DFT results

CdAu$_{2}$SnO$_{4}$ in P2/m; r2SCAN+rVV10; net spin moment: 0.00 μB/atom
Cu$_{2}$MnS$_{2}$ in C2; r2SCAN meta-GGA; formation energy from the elements: -0.56 eV per atom
ZnAl5 in P63/mmc; DFT (PBEsol); shear modulus: 33 GPa; elastic modulus: 88 GPa
ScZrPd$_{6}$ in P4/mmm; r2SCAN meta-GGA; density: 10.17 g/cm3; energy above the convex hull of competing phases: -5 meV/atom; cohesive energy: 5.17 eV per atom; density of states at the Fermi energy: 0.21 per eV per atom
boron nitride in F$\bar{4}$3m; r2SCANh; theoretical energy band gap: 5.76 eV [experimental value: band gap = 6.4 eV (zincblende, 300 K, indirect)]
Sc8O7 in R-3m; r2SCAN with the coupling to phonons; γ (r2SCAN, with SOC correction if any): 34.46 mJ/(mol K²)
ordered Sr$_{0.25}$Ca$_{0.75}$SnO$_{3}$ in Pm; r2SCAN meta-GGA; density: 5.76 g/cm3; energy above the convex hull of competing phases: 8 meV/atom; cohesive energy: 5.25 eV per atom
MnNiSn in F$\bar{4}$3m; r2SCAN meta-GGA; largest atom-resolved magnetic moment: 3.83 Bohr magnetons; magnetisation μ$_{0M}$: 0.85 T; modulus of the electron spin polarization P(E$_{F}$): 17 %; magnetic energy difference ΔE = E$_{other}$ − E$_{FM}$ (lowest-energy other order): 86 meV per magnetic atom
CuZnAuSiTe4 in I-4, temperature: 600, bands: hse06, carriers: holes, doping: 19; phonons at Γ and the response to a field (r2SCAN); static dielectric constant ε$_{s}$ (AMSET input): 15.1; effective polar-optical-phonon (POP) energy: 15 meV
ruthenium dioxide in Pbcn; r2SCAN+rVV10; cell volume per atom: 10.3 Å³ per atom [experimental value: RuO2 (P42/mnm): volume = 10.46 Å³/atom (diffraction)]
Ti$_{7}$N$_{6}$ in R$\bar{3}$; r2SCAN meta-GGA; logarithmic average phonon frequency ω$_{log}$ in r2SCAN: 39.2 meV; λ$_{L}$ (clean limit, r2SCAN): 67 nm; clean-limit coherence length (r2SCAN): 561 nm; r2SCAN product λ⟨ω²⟩ of EPC constant and mean square phonon frequency: 871 meV²
Ba3PbS4 in Pm-3m; r2SCAN+rVV10; bulk modulus B: 49 GPa
Hf$_{8}$C$_{4}$N$_{3}$ (0 0 1) in C2/m; r2SCAN meta-GGA; γ$_{surf}$: 1.86 J m-2
NiO in Fm-3m, double counting: following, bands: r2scan, kelvin: 600, wavelength: 633; r2SCAN+DMFT at 600 K with no U on the anions, paramagnetic, at long wavelengths; DMFT refractive index n in the long-wavelength limit: 1.98 [experimental value: NiO (bunsenite, rock-salt, Fm-3m): refractive index = 2.27 (at 671 nm)]
BaInBrF in Cmcm; r2SCAN meta-GGA; theoretical energy band gap: 0.00 eV
RhGa$_{6}$ (1 1 1) in C2/c; r2SCAN meta-GGA; γ$_{surf}$: 0.79 J m-2
CaScTaNbO3N3 in R3; HSE06 hybrid DFT; formation energy from the elements: -2.18 eV per atom
lead metaniobate in P$\bar{3}$1c; r2SCAN meta-GGA; cell volume per atom: 14.6 Å³ per atom [experimental value: PbNb2O6 (R3m): volume = 13.62 Å³/atom (diffraction)]
Ta$_{3}$Mo$_{4}$Re$_{2}$Fe in P4/mmm; r2SCAN meta-GGA; shear modulus: 126 GPa; elastic modulus: 324 GPa
Mg$_{3}$Si(BO$_{3}$)$_{2}$(CO$_{3}$)$_{2}$ in R$\bar{3}$; r2SCAN+rVV10; cell volume per atom: 8.6 Å³ per atom
MgAlSiP3 in C222; r2SCAN meta-GGA; shear modulus: 42 GPa; elastic modulus: 109 GPa
Ba$_{2}$AgBiTi$_{4}$O$_{12}$ in Amm2; r2SCANh; net spin moment: 0.00 μB/atom
InGa$_{5}$N$_{6}$ in P31m, temperature: 300; HSE06 hybrid DFT; lattice thermal conductivity (LTC) along the highest-LTC direction, HSE06-BTE, 300 K: 98.01 W/m·K; average lattice thermal conductivity without isotope scattering at 300 K from the Boltzmann transport equation using HSE06: 104.60 W/m·K; τ$_{4ph}$⁻¹/τ$_{tot}$⁻¹ for heat-carrying phonons at T = 300 K (HSE06, Boltzmann equation): 4.0 %; phonon MFP at 50% of cumulative κ$_{L}$ at 300 K from the HSE06 Boltzmann transport equation: 475.3 nm; κ$_{L}$ along a at 300 K (HSE06, BTE): 92.45 W/m·K; κ$_{lat}$ along the b axis at 300 K from the phonon Boltzmann equation in HSE06: 92.45 W/m·K
Sr$_{2}$AgHgCdV$_{3}$O$_{12}$ (1 0 1) in Ibca; r2SCAN meta-GGA (remark: perhaps lowered by a distortion); γ$_{surf}$: 0.84 J m-2